Formula & Symmetry & Method & V/N [A^3/atom] & expt. \\
\hline
GaBP2 & P3m1 & PET-OMat-S (machine-learned potential) & 16.0 & - \\
Al3GaO12Zn6 & Cm & DFT (PBE) & 11.0 & - \\
Be9GaMg2 & P-62m & DFT (PBEsol) & 11.1 & - \\
FeS4Ti2 & C2/m & DFT-LDA & 14.3 & - \\
palladosilicide (Pd2Si) & - & DFT (PBEsol) & 13.9 & volume = 13.94 Å³/atom (diffraction) \\
CaHfO6RuSr & I-4 & MACE-MPA-0 (machine-learned potential) & 12.9 & - \\
Cd3STe2 & I-4m2 & PET-MAD-S 1.6 (machine-learned potential) & 31.7 & - \\
CRe2SiY & Cmcm & DFT (PBE) & 15.7 & - \\
Al6Ni3PtRu2 & Cm & PET-OMat-S (machine-learned potential) & 13.0 & - \\
SiGe3 & Imm2 & DFT (PBEsol) & 22.1 & - \\
N3Ti2Zr & C2/c & DFT-LDA & 10.1 & - \\
Sn3Se4S2 & P-1 & SevenNet-0+D3(BJ) (machine-learned potential) & 24.1 & - \\
O4TiZr & Pmma & DFT (PBE) & 13.2 & - \\
monoclinic GaAlO3 & C2/m & MACE-MPA-0 (machine-learned potential) & 10.2 & - \\
I2LaO2Y & Imma & r2SCAN+D3(BJ) & 25.2 & - \\
GeO6Te2 & P2_1/c & DFT (PBEsol) & 14.8 & volume = 14.81 Å³/atom (293 K, diffraction) \\